DFT results

| crystal | space group | method | result | measured |
|---|---|---|---|---|
| Ca3Ru2Ga2Si4 | Immm, orthorhombic | DFT (r2SCAN) | shear elastic modulus 58 GPa; Young's modulus E 145 GPa | - |
| CoO2 (cobalt(IV) oxide) | Pnma, orthorhombic | DFT (r2SCAN) | average volume per atom 9 Å³/atom | CoO2 (Cm): volume 10.12 Å³/atom (diffraction) |
| CsTaF6 (caesium hexafluorotantalate) | R-3, rhombohedral | DFT (r2SCAN) | net spin moment 0.0 μ_B/atom | - |
| LiEuF3 | P6_3/m, hexagonal | DFT (r2SCAN) | net spin moment 1.4 μ_B/atom | - |